Compound	Symmetry	Case	experimental value	Method	Remark	Result
HfTiSi	I4/mmm	(001) surface	-	r2SCAN meta-GGA	-	workfunction 3.37 eV
orthorhombic CaZrO3	Pnma	-	-	r2SCAN meta-GGA	-	clamped-ion permittivity ε_∞ computed with the r2SCAN functional 4.26
stannite-type Cu2CdGeTe4	-	-	-	r2SCAN+rVV10, quasi-harmonic to first order	-	r2SCAN-calculated average linear thermal expansivity at T = 300 K 9.2 ppm/K; r²SCAN mean coefficient of linear thermal expansion (CLTE) between 300 and 1000 K 9.6 ppm/K; r2SCAN Grüneisen parameter γ at 300 K 1.04; (∂P/∂T)_V at 300 K (r2SCAN) 1.47 MPa/K
titanium tin carbide MAX phase (10-12)	P6_3/mmc, No. 194	-	-	r2SCAN meta-GGA	-	workfunction 3.39 eV
double perovskite SFWO	-	-	-	r2SCAN+U	-	net magnetization 0.00 μ_B/atom
NiRhAs	P4/nmm	temperature: 1200	-	PET-MAD, by classical dynamics	-	mean α_L (300–1200 K) from uMLIP molecular dynamics 16.2 ppm/K
alpha-germanium monoselenide (100)	Pnma, No. 62	-	ionisation energy 5.12 eV (orthorhombic layered, (100) face, UPS)	r2SCAN+D4	-	ionisation energy 5.01 eV
Bi2(SeO3)2(SeO4)	C2/c, No. 15	-	-	derived from HSE06, and from the study of self-trapping (r2SCAN, with the carrier's self-interaction removed), with any spin-orbit correction	-	theoretical band gap (including any spin-orbit correction) minus the self-trapped electron level depth 0.62 eV
Ag(SeO3)Br	P-1, No. 2	-	-	r2SCAN+rVV10	-	mean atomic volume 17.7 Å³ per atom
alpha-bismuth orthotantalate	-	-	-	HSE06 with spin-orbit coupling where it matters, at 300 K	-	n-type DOS effective mass m_d* at the HSE06 level 2.26 mₑ
CdGaPS	R3m, No. 160	-	-	HSE06+D3	-	theoretical band gap E_g 2.33 eV
Hf2Zr2O	P4/mmm, No. 123	interstitial C atom	-	r2SCAN meta-GGA	-	binding energy of a single interstitial C atom 1.68 eV; change in cell volume induced by one extra carbon atom 4.1 Å3; Δμ_tot of the cell upon incorporation of a single C atom 0.00 μB
Cu3Ga	P6_3/mmc, No. 194	-	-	r2SCAN meta-GGA	-	density 8.92 g/cc; E_hull (compound itself excluded from the hull) -4 meV atom⁻¹; atomisation energy per atom 3.73 eV per atom; DOS at the Fermi level 0.30 per eV per atom
orthorhombic Ti3Sn (010)	-	-	-	r2SCAN meta-GGA	-	γ_surf 1.52 J m-2
zinc-blende gallium bismide (100)	-	-	-	r2SCAN+rVV10	-	workfunction 4.30 eV
inverse spinel Zn2SnO4	Imma	(101) surface	Zn2SnO4 (Fd-3m): electron affinity 4.1 eV, ionisation energy 7.94 eV	r2SCAN+rVV10	about 1.4 eV more on a face of like energy	electron affinity (semilocal DFT) 3.66 eV; ionization potential (semilocal DFT) 5.21 eV
BaPt3In2 (10-10)	P6/mmm, No. 191	-	-	r2SCAN meta-GGA	-	workfunction 2.92 eV
Dy3NTe3 (11-1)	P2_1/c, No. 14	-	-	band alignment in G0W0 (on r2SCAN's bands)	about 0.7 eV less on a face of like energy	G₀W₀ limiting barrier height for carriers from silicon -0.08 eV
ordered Zr0.25Ti0.75 (21-32)	P6_3/mmc, No. 194	-	-	DFT (PBEsol)	-	γ_surf 2.12 J m-2
SrLaCu4	Immm, No. 71	-	-	r2SCAN meta-GGA	-	formation energy -0.10 eV per atom
CaZrN2	R-3m, No. 166	neutral missing Ca atom, Ca-rich chemical potentials	-	r2SCAN meta-GGA	-	defect formation energy 5.47 eV
Bi2I4O13	P212121	-	-	r2SCAN+rVV10	-	density 6.44 g/cc; E_hull (compound itself excluded from the hull) -2 meV atom⁻¹; atomisation energy per atom 3.20 eV per atom
ThHfN2 (10-14)	R-3m, No. 166	-	-	the study of adsorption in HSE06+D4 (starting from r2SCAN's structures)	-	HSE06-D4 E_ad of O -2.14 eV
Zr5In2C3	R-3m, No. 166	-	-	r2SCAN meta-GGA	-	degree of elongation of the equilibrium particle shape 1; Wulff shape flatness 1.01; percentage of total facet area from the dominant form in the equilibrium morphology 36 %; surface energy weighted by Wulff facet area fractions 1.844 J m-2; formation energy E_f of 5 nm NPs -0.620 eV per atom; equilibrium morphology sphericity 0.91
Zr2Co3Ni4 (111)	Fmmm, No. 69	-	-	r2SCAN meta-GGA	-	γ_surf 2.41 J m-2
La3Mg3Ni2	C2/m	-	-	r2SCAN meta-GGA	-	formation energy -0.19 eV per atom
CaFeO2	P-42_1m, No. 113	-	-	the RPA on formation and cohesion (on r2SCAN's orbitals)	-	atomisation energy per atom within the random phase approximation (RPA) 4.96 eV per atom
ordered Hf0.5Ti0.5N	R-3m, No. 166	element: N, hole: whole	-	r2SCAN, with a whole hole	-	position of the first maximum in the first derivative of the full-core-hole N K-edge XAS spectrum 397.7 eV; full-core-hole first-peak position in N 1s XAS 398.9 eV; σ_abs at the first N K-edge XAS peak (FCH) 1.284 Mb; energy of the strongest N K-edge peak (full core hole) 400.5 eV
rutile GeO2	P42/mnm	-	optical gap 5.35 eV (rutile, direct-allowed transition)	HSE06 hybrid DFT	-	theoretical minimum direct band gap 3.82 eV
Pb3SnTe4	P4/mmm, No. 123	-	-	HSE06+D3	-	net magnetization 0.00 μ_B/atom
CaLaMnSbO6	Pc, No. 7	-	-	r2SCAN+U	-	net magnetization 0.00 μ_B/atom
CsCrF4	P-62m, No. 189	-	-	r2SCAN+U	-	theoretical band gap E_g 3.29 eV